La23FeAl72 [P-6m2] by DFT-r2SCAN -> volume per atom 22.1 Å³/atom
TaGe [Pnma] by DFT-r2SCAN -> enthalpy of formation -0.12 eV/atom
Ti19O30 [P1] by DFT-r2SCAN (remark: the magnetic order is undecided) -> magnetization M 0.02 μ_B/atom
N₁₆TiY₇Zr₈ [P1̄] by DFT-r2SCAN -> ρ 6.53 g/cc, E_hull (compound itself excluded from the hull) 31 meV/atom, crystal binding energy relative to isolated atoms 6.80 eV/atom, total density of states (TDOS) at EF 0.24 per eV per atom
Be₂Pd [Fd3̄m] by DFT-r2SCAN -> ρ 6.89 g/cc, E_hull (compound itself excluded from the hull) 47 meV/atom, crystal binding energy relative to isolated atoms 4.30 eV/atom, total density of states (TDOS) at EF 0.44 per eV per atom
Ag₈B₈MgO₃₂Zn₁₅ [I4̄] by r2SCANh -> volume per atom 10.3 Å³/atom
Zr2Zn3Ga3 [Pmmm] by DFT-r2SCAN -> shear modulus of elasticity 79 GPa, modulus of elasticity in tension 191 GPa
BaGe₄O₉ [P321], Ga substituting for Ge by the study of a defect (r2SCAN, against HSE06's band edges, with one trapped carrier's self-interaction removed) -> formation energy of the dopant with the Fermi level at midgap 0.75 eV
Al₄GdY(210) surface [F4̄3m] by DFT-r2SCAN -> surface formation energy 1.46 J m⁻²
BiNd₃O₆ [Ia3̄] by the study of doping limits (r2SCAN, against HSE06's band edges) -> EF − EV at the p-type doping limit 0.10 eV, n-type pinning energy below the CBM 1.74 eV
C₂CrV [P4/mmm] by DFT-PBEsol -> largest atom-resolved magnetic moment 0.60 μ_B, Js 0.00 T, magnitude of the spin polarization at the Fermi level 0.00 %, min(E_non-FM) − EFM -6 meV per magnetic atom
CsHgPrTe₃ [Cmcm] by DFT-HSE06 (remark: 4f levels left out) -> computed direct band gap 1.70 eV, computed energy gap including spin-orbit interaction 1.47 eV
AsSSc(101) surface [P4/nmm] by DFT-r2SCAN -> surface formation energy 0.55 J m⁻²
NaB3 [P4/mbm] by DFT-HSE06 -> enthalpy of formation -0.06 eV/atom
LaO₆RuSrZn [Pc] by DFT-r2SCAN -> OH adsorption free energy -0.12 eV, η_OER 1.12 V, ΔG_O* − ΔG_OH* 1.41 eV, abs(ΔG_O* − ΔG_OH* − 1.6 eV) 0.19 eV
Ag₄CdGe₂S₇ [Cc] by a search for surface states (r2SCAN) (remark: a learned potential puts a cut that couldn't be used 0.09 J/m² lower) -> computed in-gap extent of unoccupied surface states below the bulk CBM 0.00 eV, computed extent of occupied surface states into the band gap 0.00 eV, computed total extent of surface states into the band gap 0.00 eV
CeRhRu(103) surface [Imma] by DFT-r2SCAN -> surface formation energy 1.51 J m⁻²
Ca₃GeO₉Si₂ [P1̄] by DFT-HSE06 -> computed VBM–CBM gap 6.26 eV
Be₄HfTa(0001) surface [P6/mmm] by the study of adsorption in BEEF-vdW (on RPBE's structures) -> standard deviation of the hydrogen adsorption energy over the BEEF-vdW ensemble 0.10 eV
InTi₂V [Cmcm] by r2SCAN+rVV10 -> volume per atom 17.4 Å³/atom
Cu₂S₃SeSnZn [P1] by DFT-r2SCAN -> magnetization M 0.00 μ_B/atom
pyrochlore Lu₂O₇Ru₂ by DFT-HSE06 -> computed VBM–CBM gap 1.56 eV
Ba₆O₁₈PtTi₅ [P3m1] by DFT-r2SCAN -> volume per atom 13.4 Å³/atom
Y15Ag16InSe32 [P1] by DFT-HSE06 -> computed VBM–CBM gap 1.55 eV
Ag₈Al₄Sr [I4/mmm] by DFT-r2SCAN -> enthalpy of formation -0.07 eV/atom
Ga₂O₆Sr₃ [P2₁] by DFT-r2SCAN -> hole self-trapping energy 0.923 eV, self-trapped hole level depth 2.06 eV
ThMo2Ge2C [P4/mmm] by r2SCAN+rVV10 -> ρ 9.76 g/cc, E_hull (compound itself excluded from the hull) -39 meV/atom, crystal binding energy relative to isolated atoms 6.17 eV/atom, total density of states (TDOS) at EF 0.43 per eV per atom
LiAsSe2 [Cc] by DFT-HSE06 -> computed VBM–CBM gap 1.12 eV [experiment: band gap = 1.06 eV (powder)]
B₂CLa(0001) surface [R3̄m] by the study of adsorption in HSE06+D4 (starting from r2SCAN's structures) -> O adsorption energy (HSE06+D4) -1.83 eV
delafossite CuAlO2 [R-3m], interstitial Co by the study of a defect (r2SCAN, against HSE06's band edges) -> ΔEf of the defect at midgap under optimal growth conditions for its formation 5.23 eV, interstitial formation energy at mid-gap (elemental reference) 4.31 eV
rhombohedral BaO₃Ti by derived from HSE06, and from the study of doping limits (r2SCAN, against HSE06's band edges) -> Fermi energy range ΔEF between the two doping limits 3.65 eV
La₁₆Si₁₁Sn [P4̄] by DFT-r2SCAN -> magnetization M 0.00 μ_B/atom